CsGeSe2 (space group C2/m) by r2SCAN+rVV10 → elastic shear modulus 7 GPa, elastic modulus 18 GPa
rhombohedral In3SeS3 (space group R3m) by GGA-PBEsol → elastic shear modulus 17 GPa, elastic modulus 43 GPa
rhombohedral MoB2 by r2SCAN meta-GGA → elastic shear modulus 237 GPa, elastic modulus 567 GPa; vs measured: MoB2 (phase not stated): Young's modulus 569 GPa
Cs4Sr4(AsO3)3(BO3) (space group R3) by r2SCAN meta-GGA → elastic shear modulus 12 GPa, elastic modulus 32 GPa
FeOsSi4 (space group Cmce) by r2SCAN meta-GGA → elastic shear modulus 134 GPa, elastic modulus 331 GPa
cubic Ga4LiGeO8 (space group F-43m) by r2SCAN meta-GGA → elastic shear modulus 55 GPa, elastic modulus 148 GPa
cubic Nb4Fe5Sb4 (niobium iron antimonide) (space group P-43m) by r2SCAN meta-GGA → elastic shear modulus 78 GPa, elastic modulus 201 GPa
tetragonal Ag6Ge4Si4BP13 (space group I-4) by r2SCAN meta-GGA → elastic shear modulus 45.3 GPa, elastic modulus 115 GPa
orthorhombic LiGe3N4 (space group Aea2) by r2SCAN+rVV10 → elastic shear modulus 86 GPa, elastic modulus 212 GPa
cubic ScZr3C4 (scandium zirconium carbide) (space group Pm-3m) by r2SCAN meta-GGA → elastic shear modulus 146 GPa, elastic modulus 358 GPa
tetragonal BaNd2BeO5 (barium neodymium beryllium oxide) (space group I4/mcm) by r2SCAN meta-GGA → elastic shear modulus 85 GPa, elastic modulus 214 GPa
Cu3Ga2VO6 (space group P63/mcm) by r2SCAN+U → elastic shear modulus 56 GPa, elastic modulus 151 GPa
rhombohedral Ti2AlC (titanium aluminum carbide) (space group R-3m) by r2SCAN meta-GGA → elastic shear modulus 105 GPa, elastic modulus 253 GPa; vs measured: Ti2AlC (P63/mmc): shear modulus 118.8 GPa (polycrystal, 298 K, resonant ultrasound spectroscopy), Young's modulus 278 GPa (polycrystal, resonant ultrasound spectroscopy)
L10 CoNi (space group P4/mmm) by r2SCAN meta-GGA → elastic shear modulus 91 GPa, elastic modulus 240 GPa; vs measured: CoNi (fcc, Fm-3m): shear modulus 69.6 GPa, Young's modulus 183.4 GPa (tensile test)
orthorhombic KInBi3P (potassium indium bismuth phosphide) (space group Pnma) by r2SCAN meta-GGA → elastic shear modulus 15 GPa, elastic modulus 37 GPa
Pb3BiNiNb3O13 (space group P1) by r2SCAN meta-GGA → elastic shear modulus 51 GPa, elastic modulus 130 GPa
rhombohedral PtAlO2 (platinum aluminum oxide) (space group R-3m) by r2SCAN meta-GGA → elastic shear modulus 123 GPa, elastic modulus 314 GPa
orthorhombic CaMnB4 (calcium manganese boride) (space group Cmmm) by r2SCAN meta-GGA → elastic shear modulus 181 GPa, elastic modulus 399 GPa
Ba2LaAg5Se6 (space group C2/m) by r2SCAN+rVV10 → elastic shear modulus 21 GPa, elastic modulus 55 GPa
monoclinic La2Nd2O5 (lanthanum neodymium oxide) (space group C2/m) by r2SCAN meta-GGA → elastic shear modulus 45 GPa, elastic modulus 119 GPa
triclinic SrCaCrP2O8 (space group P-1) by r2SCAN+U → elastic shear modulus 32 GPa, elastic modulus 84 GPa
orthorhombic Au3Si4P4H (space group Cmc2_1) by r2SCAN meta-GGA → elastic shear modulus 33 GPa, elastic modulus 84 GPa
NiAs-type ScTe (space group P6_3/mmc) by GGA-PBEsol → elastic shear modulus 38 GPa, elastic modulus 96 GPa
rhombohedral Ga19Sb15P4 (space group R3) by r2SCAN meta-GGA → elastic shear modulus 38 GPa, elastic modulus 94 GPa
tetragonal SnCdAgLiSe4 (space group I-4) by r2SCAN meta-GGA → elastic shear modulus 13 GPa, elastic modulus 36 GPa
rhombohedral BiAsTe3 (space group R3m) by r2SCAN+rVV10 → elastic shear modulus 20 GPa, elastic modulus 49 GPa
FeCoNi2 (space group Pmmn) by r2SCAN meta-GGA → elastic shear modulus 93 GPa, elastic modulus 244 GPa
tetragonal Rb2KBi3O9 (rubidium potassium bismuth oxide) (space group P4/mmm) by r2SCAN meta-GGA → elastic shear modulus 81 GPa, elastic modulus 194 GPa
LaMg2Bi2 (space group P-3m1) by r2SCAN+rVV10 → elastic shear modulus 21 GPa, elastic modulus 56 GPa
tetragonal InGaAl2Sb4 (indium gallium aluminum antimonide) (space group P-42m) by r2SCAN+rVV10 → elastic shear modulus 30 GPa, elastic modulus 75 GPa
trigonal YCuTe2 (yttrium copper telluride) (space group P3m1) by r2SCAN meta-GGA → elastic shear modulus 26 GPa, elastic modulus 68 GPa
Ag4Sn3 (space group R-3m) by GGA-PBEsol → elastic shear modulus 20 GPa, elastic modulus 56 GPa